First-principles data

Calculations on MgAg2SnSe4 in C2/m, No. 12 with PET-OMAD-S (machine-learned potential) (remark: without LO-TO splitting) yield a highest optical phonon frequency at Γ of 219 cm-1.

Calculations on CdHgS2 in R3m (+1% uniaxial strain along [11-20], other dimensions held) with PET-MAD-S 1.6 (machine-learned potential) (remark: without LO-TO splitting) yield a highest optical phonon frequency at Γ of 284 cm-1.

Calculations on ordered Ge0.25Si0.75 in P-4m2, No. 115 ((100) in-plane biaxial strain of +3%, no out-of-plane cell relaxation) with DFT (PBEsol) (remark: without LO-TO splitting) yield a highest optical phonon frequency at Γ of 461 cm-1. As measured, Ge0.25Si0.75 (diamond-type random alloy, Fd-3m) has a highest zone-centre phonon of 502 cm⁻¹ (film, 300 K, Raman scattering).

With PET-OMat-S (machine-learned potential), we obtain for Sr3SiSe in P3m1 (at 2 GPa) (remark: without LO-TO splitting) a highest optical phonon frequency at Γ of 287 cm-1.

With DFT (PBE), we obtain for hexagonal lanthanum oxide (biaxially strained by +2% in the (0001) plane) (remark: without LO-TO splitting) a highest optical phonon frequency at Γ of 424 cm-1. In the lab, unstrained La2O3 (P-3m1) shows a highest zone-centre phonon of 408 cm⁻¹ (single crystal, Raman spectroscopy).

With MACE-MPA-0 (machine-learned potential), we obtain for cadmium aluminate in Pnma, No. 62 (remark: without LO-TO splitting) a highest optical phonon frequency at Γ of 811 cm-1.

Calculations on zinc-blende cadmium telluride in F-43m, No. 216 (biaxially strained by +1% in the (110) plane) with PET-OMAD-S (machine-learned potential) (remark: without LO-TO splitting) yield a highest optical phonon frequency at Γ of 141 cm-1. Experiment gives unstrained CdTe (F-43m) a highest zone-centre phonon of 141 cm⁻¹ (Raman scattering).

With PW91, we obtain for sodium phosphide in Fm-3m, No. 225 (lattice parameters set to Na3As values) (remark: without LO-TO splitting) a highest optical phonon frequency at Γ of 165 cm-1.

Calculations on ordered Sn0.25Si0.75 in P-4m2, No. 115 (biaxially strained by -3% in the (001) plane) with DFT-LDA (remark: without LO-TO splitting) yield a highest optical phonon frequency at Γ of 476 cm-1.

Calculations on B20 ruthenium monosilicide (biaxially strained by +2% in the (001) plane) with PET-MAD-S 1.6 (machine-learned potential) (remark: without LO-TO splitting) yield a highest optical phonon frequency at Γ of 400 cm-1.

Calculations on NaAgSe in P4/nmm, No. 129 ((001) in-plane biaxial strain of +1.5%, no out-of-plane cell relaxation) with MACE-MPA-0 (machine-learned potential) (remark: without LO-TO splitting) yield a highest optical phonon frequency at Γ of 152 cm-1.

With PET-MAD-S 1.6 (machine-learned potential), we obtain for a freestanding sheet of germanium telluride (strained -1% along both in-plane axes) (remark: without LO-TO splitting) a highest optical phonon frequency at Γ of 193 cm-1.

With MACE-MPA-0 (machine-learned potential), we obtain for IrCuAl4 in P4/mmm, No. 123 (remark: without LO-TO splitting) a highest optical phonon frequency at Γ of 350 cm-1.

With DFT (PBEsol), we obtain for YScSi2O7 in C2, No. 5 (biaxially strained by +3.6% in the (001) plane) (remark: without LO-TO splitting) a highest optical phonon frequency at Γ of 998 cm-1.

With Stillinger-Weber (force field), we obtain for ordered ZnS0.5Se0.5 in P-4m2, No. 115 (biaxially strained by +0.8% in the (110) plane) (remark: without LO-TO splitting) a highest optical phonon frequency at Γ of 438 cm-1.

Calculations on Na2TaSbO6 in Fm-3m, No. 225 (P = 12 GPa) with PET-MAD-S 1.6+D3(BJ) (machine-learned potential) (remark: without LO-TO splitting) yield a highest optical phonon frequency at Γ of 1059 cm-1.

Calculations on HgSn2 in Fm-3m, No. 225 with MACE-MPA-0 (machine-learned potential) (remark: without LO-TO splitting) yield a highest optical phonon frequency at Γ of 83 cm-1.

Calculations on CsCl-type ScAl (biaxially strained by +1.5% in the (111) plane) with PET-OMAD-S (machine-learned potential) (remark: without LO-TO splitting) yield a highest optical phonon frequency at Γ of 292 cm-1.

With DFT (PBEsol), we obtain for zinc-blende BP in F-43m (remark: without LO-TO splitting) a highest optical phonon frequency at Γ of 811 cm-1. In experiments on it, the highest zone-centre phonon is 794 cm⁻¹ (zinc blende, 300 K, Raman scattering).

With DFT (PBEsol), we obtain for 3C-silicon carbide in F-43m, No. 216 (-1.2% uniaxial strain parallel to [001]) (remark: without LO-TO splitting) a highest optical phonon frequency at Γ of 792 cm-1. In the lab, unstrained SiC (3C (zinc blende), F-43m) shows a highest zone-centre phonon of 797.5 cm⁻¹ (292 K, FTIR reflectance).

With vdW-DF-cx, we obtain for Hf2ZrS6 in R-3, No. 148 (biaxially strained by +1% in the (0001) plane) (remark: without LO-TO splitting) a highest optical phonon frequency at Γ of 324 cm-1.

Calculations on LaBiAl2O6 in I-42m, No. 121 with SevenNet-0 (machine-learned potential) (remark: without LO-TO splitting) yield a highest optical phonon frequency at Γ of 721 cm-1.

Calculations on Pb2SbNbO6 in Pmm2, No. 25 with MACE-MPA-0 (machine-learned potential) (remark: without LO-TO splitting) yield a highest optical phonon frequency at Γ of 798 cm-1.

Calculations on Zn3In2S6 in P3m1, No. 156 ((0001) in-plane biaxial strain of +3.6%, no out-of-plane cell relaxation) with PBE+D3(BJ) (remark: without LO-TO splitting) yield a highest optical phonon frequency at Γ of 361 cm-1.

With MACE-MPA-0 (machine-learned potential), we obtain for Pb2TiSnO6 in P4/mmm, No. 123 (remark: without LO-TO splitting) a highest optical phonon frequency at Γ of 725 cm-1.

Calculations on rock-salt lead selenide (biaxially strained by +0.8% in the (001) plane) with PET-OMat-S (machine-learned potential) (remark: without LO-TO splitting) yield a highest optical phonon frequency at Γ of 27 cm-1. As measured, unstrained PbSe (rock-salt, Fm-3m) has a zone-centre TO phonon of 5.5 meV.

Calculations on a freestanding sheet of ordered GaSe0.5S0.5 with WC (remark: without LO-TO splitting) yield a highest optical phonon frequency at Γ of 347 cm-1.

Calculations on Pb4S3Se in R-3m with PET-MAD-S 1.6 (machine-learned potential) (remark: without LO-TO splitting) yield a highest optical phonon frequency at Γ of 238 cm-1.

Calculations on rock-salt sodium bromide with PBE+D3(BJ) (remark: doubtful; without LO-TO splitting) yield a highest optical phonon frequency at Γ of 161 cm-1. In the lab, NaBr (Fm-3m) shows a highest zone-centre phonon of 135 cm⁻¹ (film, far-infrared transmission).

With DFT (PBE), we obtain for cubic perovskite PbMoO3 in Pm-3m (at 4 GPa) (remark: without LO-TO splitting) a highest optical phonon frequency at Γ of 578 cm-1.

With GFN1-xTB (tight binding), we obtain for PtS2 in P-3m1 (+1.6% uniaxial strain along [1-100], other dimensions held) (remark: without LO-TO splitting) a highest optical phonon frequency at Γ of 330 cm-1. In the lab, PtS2 (P-3m1) shows a highest zone-centre phonon of 343 cm⁻¹ (film, Raman).

With DFT (PBEsol), we obtain for Ba2ZrTiO6 in P4mm (-3% biaxial strain in the (110) plane, other dimensions held) (remark: without LO-TO splitting) a highest optical phonon frequency at Γ of 824 cm-1.